We ran r²SCAN on LuWO4 (P2/c) (at 10 GPa) (remark: without LO-TO splitting) and found that its highest Γ-point phonon frequency is 877 cm^-1.
When BaMgAl (I4/mmm) (+2% uniaxial strain along [110], other dimensions held) is calculated with PET-OMAD-S (machine-learned potential) (remark: without LO-TO splitting), the highest Γ-point phonon frequency is 284 cm^-1.
When Ga5As4Sb (No. 160) (pressurized to 6 GPa) is calculated with r²SCAN (remark: without LO-TO splitting), the highest Γ-point phonon frequency is 297 cm^-1.
We ran r²SCAN on Ta2NbWRu2 (No. 65) (pressurized to 5 GPa) (remark: without LO-TO splitting) and found that its highest Γ-point phonon frequency is 248 cm^-1.
We ran r²SCAN on Ga3In2P4Sb (Cm) (on the lattice of Ga3In2As4Sb) (remark: without LO-TO splitting) and found that its highest Γ-point phonon frequency is 322 cm^-1.
When La2Co2AlSi (No. 99) is calculated with HSE06 (remark: without LO-TO splitting), the highest Γ-point phonon frequency is 366 cm^-1.
We ran BEEF-vdW on RbY2AgS4 (P-6m2) (remark: without LO-TO splitting) and found that its highest Γ-point phonon frequency is 306 cm^-1.
When Cs2Li3At5 (No. 12) (biaxially strained by +3.6% in the (100) plane) is calculated with PET-MAD-S 1.6 (machine-learned potential) (remark: without LO-TO splitting), the highest Γ-point phonon frequency is 273 cm^-1.
As measured, unstrained ZrSe3 (P21/m) has a highest zone-centre phonon of 302 cm⁻¹ (298 K, Ag mode, Raman). We ran rVV10 on zirconium triselenide (No. 11) (+3% equibiaxial strain in (001), other strain components zero) (remark: without LO-TO splitting) and found that its highest Γ-point phonon frequency is 276 cm^-1.
We ran r²SCAN on SrCaLi (No. 129) (remark: without LO-TO splitting) and found that its highest Γ-point phonon frequency is 244 cm^-1.
When Zr3ScAg4 (I4mm) is calculated with HSE06 (remark: without LO-TO splitting), the highest Γ-point phonon frequency is 237 cm^-1.
We ran r²SCAN on MgAg2Cu (No. 139) (+2.4% equibiaxial strain in (110), other strain components zero) (remark: without LO-TO splitting) and found that its highest Γ-point phonon frequency is 240 cm^-1.
When wurtzite cadmium selenide (No. 186) (pressurized to 2 GPa) is calculated with PBEsol (remark: without LO-TO splitting), the highest Γ-point phonon frequency is 196 cm^-1.
When arsenic trisulfide (No. 62) is calculated with rVV10 (remark: without LO-TO splitting), the highest Γ-point phonon frequency is 365 cm^-1.
When Zn2Si (Fm-3m) is calculated with LDA (remark: without LO-TO splitting), the highest Γ-point phonon frequency is 259 cm^-1.
We ran r²SCAN on sinoite (disilicon dinitride oxide) (-1.5% uniaxial strain parallel to [001]) (remark: without LO-TO splitting) and found that its highest Γ-point phonon frequency is 1086 cm^-1.
We ran PET-MAD-S 1.6 (machine-learned potential) on SrMgPdGe2 (No. 119) (remark: without LO-TO splitting) and found that its highest Γ-point phonon frequency is 274 cm^-1.
When Ga3Al2N5 (I-4m2) (at 2 GPa) is calculated with PBEsol (remark: without LO-TO splitting), the highest Γ-point phonon frequency is 786 cm^-1.
We ran HSE06 on MgCdZn2S4 (No. 111) (biaxially strained by -2% in the (001) plane) (remark: without LO-TO splitting) and found that its highest Γ-point phonon frequency is 364 cm^-1.
When Ti2Al (No. 194) is calculated with r²SCAN (remark: without LO-TO splitting), the highest Γ-point phonon frequency is 364 cm^-1.
When Pd5In (No. 65) is calculated with PET-OMat-S (machine-learned potential) (remark: without LO-TO splitting), the highest Γ-point phonon frequency is 192 cm^-1.
When InGaS3 (No. 36) (+1.5% equibiaxial strain in (010), other strain components zero) is calculated with rVV10 (remark: without LO-TO splitting), the highest Γ-point phonon frequency is 348 cm^-1.
Measurements on Ge0.875Sn0.125 (alloy, diamond cubic, biaxially strained, Fd-3m) find a highest zone-centre phonon of 291.1 cm⁻¹ (film, 300 K, Raman spectroscopy). We ran PBEsol on SnGe7 (No. 115) (remark: without LO-TO splitting) and found that its highest Γ-point phonon frequency is 269 cm^-1.
When AlNiCu (No. 99) is calculated with r²SCAN (remark: without LO-TO splitting), the highest Γ-point phonon frequency is 337 cm^-1.